Calculated properties

According to r²SCAN+U, MnV₂O₇ (Cmmm) has a density of 2.29 g/cm³ and an energy above competing phases of 96 meV/atom.

According to r²SCAN, NiScO3 (R3) has an energy of formation of -2.41 eV per atom.

When YAlO3 (P63/mmc) is measured, the volume is 12.34 Å³/atom (diffraction). According to r²SCAN, yttrium orthoaluminate (YAlO₃) (I4/mcm) has a volume of 10.0 Å³ per atom.

According to r²SCAN+rVV10, Sr2CdWO6 (R-3) has a net moment of 0.00 μB per atom.

According to r²SCAN linear response, mean field, Fe₅O₈ (R3̄m) (transition: Curie) has a mean-field Curie temperature by linear response of 1477 K.

At the r²SCAN level, LiNiZn2 (Fm-3m) shows a computed band gap of 0.00 eV.

According to r²SCAN, K2CaTa2O7 (I4/mmm) has an energy of formation of -2.97 eV per atom.

At the HSE level, NaAl(PO4)F (C2/c) shows a computed band gap of 7.75 eV.

At the r²SCAN level, barium metatantalate (BaTa₂O₆) (Cmcm) shows a net moment of 0.00 μB per atom.

According to r²SCAN+rVV10, Lu2AgCuSe4 (P2/m) has a computed band gap of 1.45 eV.

Experimentally, GdMo6S8 (R-3) has an ordered moment of 6.5 μB (Chevrel, for Gd, z-component, low-temperature saturated, neutron diffraction). According to r²SCAN, GdMo6S8 (R-3) (remark: the magnetic order is undecided) has a largest atomic moment of 6.95 μB, a magnetisation of 0.00 T and a size of the spin polarisation at Fermi level of 0.0 %.

In the lab, Ni2P (hexagonal, P-62m) shows a density of 7.33 g/cm³. At the GGA-PBE level, dinickel phosphide (Ni₂P) (Fm3̄m) shows a density of 6.80 g/cm³, an energy above competing phases of -22 meV/atom, a cohesive energy of 4.84 eV/atom and a states at Fermi level of 0.83 per eV per atom.

According to GGA-PBE, Pd4Au3Hg (Im-3m) has a centre of the filled Au d states of -3.42 eV.

According to r²SCAN, La₄ReI₅ (C2/m) has a density of 5.64 g/cm³, an energy above competing phases of 15 meV/atom, a cohesive energy of 4.23 eV/atom and a states at Fermi level of 0.49 per eV per atom.

At the r²SCAN level, Zn7In11Ge7P25 (P1) shows an energy of formation of -0.31 eV per atom.

According to r²SCAN+U, LiNi(SO₄)(OH) (P1̄) has a net moment of 0.00 μB per atom.

According to r²SCAN, YMnFeO₄ (P2₁/m) has a density of 4.93 g/cm³ and a cohesive energy of 5.89 eV/atom.

According to r²SCAN+rVV10, Na5InSe4 (I222) has a density of 3.32 g/cm³, an energy above competing phases of 46 meV/atom and a cohesive energy of 3.04 eV/atom.

According to GGA-PBE, Na₃NbSe₄ (P4̄2₁c) has a density of 3.70 g/cm³, an energy above competing phases of -36 meV/atom and a cohesive energy of 3.56 eV/atom.

At the spin-polarised G₀W₀@r²SCAN level, chromium antimonate (CrSbO₄) (Cmmm) (start: r²SCAN) shows a margin from the conduction edge up to the lowest empty d level by G0W0 from r2SCAN of 0.02 eV.

At the HSE level, HgBrCl (Pnma) shows a computed band gap of 3.50 eV.

When KTiO2F (cubic perovskite, Pm-3m) is measured, the density is 3.68 g/cm³ (X-ray density). According to r²SCAN+rVV10, perovskite KTiO₂F has a density of 3.80 g/cm³ and a cohesive energy of 5.62 eV/atom.

According to r²SCAN, HfWOs (P4mm) has a net moment of 0.00 μB per atom.

In the lab, BaS2 (C2/c) shows a band gap of 2.72 eV (nanostructure, diffuse reflectance). At the GGA-PBE level, BaS2 (C2/c) shows a computed band gap of 1.55 eV.